First-principles data

Calculations on Cu$_2$AlInSe$_4$ in I$\bar{4}$, No. 82 with r2SCAN yield a Hill shear modulus of 26.71 GPa, an isotropic Young's modulus in the Voigt–Reuss–Hill (VRH) scheme of 70.64 GPa, a frequency of the highest optical mode at Γ in the computed cell of 344.9 cm-1, a ΔE$_{mix}$ vs. I$\bar{4}$2d CuInSe$_2$ and I$\bar{4}$2d CuAlSe$_2$ of 4.009 meV atom⁻¹, a ν$_{VRH}$ of 0.322 and a polycrystalline P-wave velocity of 4.398 km s⁻¹.
With r2SCAN, we obtain for Ni$_2$Ag$_3$ in R$\bar{3}$m, No. 166 (remark: doubtful) a magnetic moment per atom of 0.27 μ_B/atom.
Calculations on PtRhCu2 in Cmmm with OFR2 yield an average volume per atom of 13.0 Å³/atom.
With r2SCAN, we obtain for BeZnSeTe in Pmm2, No. 25 (uniaxial strain ∥ [001]: +2.4%) an average volume per atom of 22.9 Å³/atom.
Calculations on Hf$_2$Ti$_3$ZrN$_6$ in P$\bar{3}$m1, No. 164 with PBEsol+DMFT yield a max. long-lived d moment (PM state) of 0.135 Bohr magnetons, a largest instantaneous d-electron local moment of 1.452 Bohr magnetons and a m*/m$_{band}$ of 1.151.
With PBEsol, we obtain for SrRu$_2$GeAs in I4mm, No. 107 (remark: doubtful: it relaxed to a cell whose proportions differ from the given one's by over 8%) an electronic DOS in a window of about ±0.4 eV centered on the Fermi energy of 0.493 states/eV per atom.
With PBEsol, we obtain for BaAu2GeTe4 in I222 (remark: doubtful: it relaxed to a cell whose proportions differ from the given one's by over 8%) an average volume per atom of 31.4 Å³/atom.
With r2SCAN+D3(BJ), we obtain for Li2H4O2BrI in Pmm2 an average volume per atom of 13.8 Å³/atom.
With LDA, we obtain for PtZr$_2$S$_3$Te$_3$ in Cm, No. 8 an electronic DOS in a window of about ±0.2 eV centered on the Fermi energy of 0.198 states/eV per atom.
Calculations on LiSeS$_7$ in Cm, No. 8 with vdW-DF3-opt2 yield a ΔH$_f$ of -0.26 eV/atom.
Calculations on zircon-type LaVO$_4$ with LDA+U yield an average volume per atom of 14.6 Å³/atom. When LaVO4 (P21/c) is measured, the volume is 13.90 Å³/atom (293 K, diffraction).
Calculations on AlTiTa in P4/nmm (on the lattice of MgTiTa) with HSE12s yield an electronic DOS in a window of about ±0.2 eV centered on the Fermi energy of 0.889 states/eV per atom.
Calculations on wurtzite ZnO in P63mc (-1% uniaxial strain along [1-100]) with HISS yield a theoretical lowest direct bandgap of 3.461 eV, a strain energy E$_s$ of 0.522 meV atom⁻¹ and a uniaxial stress (tension positive) of -1.411 GPa. In experiments on unstrained ZnO (P63mc), the band gap is 3.37 eV (powder, 10 K, photoluminescence).
Calculations on CdHgZn$_2$Se$_4$ in Cm, No. 8 with HSE06 yield a minimum distance from Cd to its nearest neighbors of 2.636 angstrom and a maximum first-shell Cd–neighbour separation r$_{max}$ of 2.645 angstrom.
With rVV10, we obtain for Hf$_2$TiS$_6$ in P$\bar{3}$m1, No. 164 (remark: without LO-TO splitting) a highest optical phonon frequency at Γ of 329 cm-1.
Calculations on V2MnFeRu4 in I4/mmm with PBEsol yield a ΔH$_f$ of -0.08 eV/atom.
With PET-OMAD-S (machine-learned potential), we obtain for CaMgBiH in P4/nmm, No. 129 a lowest optical phonon frequency at Γ (imaginary shown as negative) of 64.34 cm-1.
Calculations on Hf$_2$CSi in P6$_3$/mmc, No. 194 with mBEEF yield an electronic DOS in a window of about ±0.2 eV centered on the Fermi energy of 0.300 states/eV per atom.
Calculations on Ba3La4Se9 in R3 with SevenNet-l3i5 (machine-learned potential) yield a Hill shear modulus of 10.71 GPa, an isotropic Young's modulus in the Voigt–Reuss–Hill (VRH) scheme of 29.45 GPa, a second-order elastic constant C$_{11}$ of 50.26 GPa, a second-order elastic constant C$_{12}$ of 37.54 GPa, a second-order elastic constant C$_{13}$ of 27.68 GPa and a second-order elastic constant C$_{33}$ of 66.62 GPa.
Calculations on PtTe in R3m with r2SCAN yield a lowest optical phonon frequency at Γ (imaginary shown as negative) of 76.84 cm-1.
Calculations on FrCsAt$_2$ in P4/mmm, No. 123 ((001)-plane biaxial strain: -0.8%) with PBEsol yield an average volume per atom of 49.6 Å³/atom.
Calculations on Lu$_2$ZrN$_2$ in R$\bar{3}$m, No. 166 with HSE06+D3(BJ) yield a ΔH$_f$ of -1.59 eV/atom.
Calculations on GaSnIO$_6$ in P312, No. 149 with BLYP (remark: without LO-TO splitting) yield a highest optical phonon frequency at Γ of 578 cm-1.
With r2SCAN, we obtain for In$_4$AlP$_2$As$_3$ in R3m, No. 160 (remark: doubtful: two programs disagree under PBEsol) a c-axis phonon thermal conductivity κ$_{ph}$ at T = 300 K of 15.98 W m⁻¹ K⁻¹.